DFT results

Formula, Symmetry, Functional, Energy of formation [eV/atom], experiment
Hf3O4, Cmc21, r2SCAN, -3.19, -
Ca3N2, C2/m, r2SCAN, -0.89, "Ca3N2 (Ia-3): formation enthalpy = -431 kJ/mol, or -0.893 eV/atom (298 K, Barin thermochemical tables)"